ordered In0.8Ga0.2As0.2Sb0.8 (space group R-3m), at 2 GPa | PBEsol | volume per atom 24.8 Å³ per atom
gray antimony (Sb) | PBEsol | volume per atom 29.9 Å³ per atom; vs expt.: volume 30.20 Å³/atom (diffraction)
PtCoSi2 (space group Pmc2_1) | PBEsol | volume per atom 13.1 Å³ per atom
Ge2SbInTe5 (space group P3m1) | rev-vdW-DF2 | volume per atom 29.6 Å³ per atom